trigonal Zn₂SeTe (space group P3m1)
functional: PET-OMAD-S (machine-learned potential)
volume: 25.2 Å³/atom

antiperovskite Co₄N
functional: PET-OMat-S (machine-learned potential)
volume: 10.3 Å³/atom

hcp Li
functional: DFT-PBE
volume: 20.3 Å³/atom
lab value: volume = 21.34 Å³/atom (78 K, diffraction)

rhombohedral VTaC₂ (space group R-3m)
functional: PET-MAD-S 1.6 (machine-learned potential)
volume: 10.0 Å³/atom

rhombohedral CsICl₂ (space group R-3m)
functional: DFT-r2SCAN
volume: 36.1 Å³/atom
lab value: volume = 35.27 Å³/atom (diffraction)

monoclinic Pb₂Ge₂Se₂STe₃ (space group Cm)
functional: DFT (LDA)
volume: 25.8 Å³/atom

Hg2SeS (space group P-4m2)
functional: DFT-PBEsol
volume: 27.1 Å³/atom

W2S3Te (space group Pmc21)
functional: CHGNet 0.3.0+D3(BJ) (machine-learned potential)
volume: 18.9 Å³/atom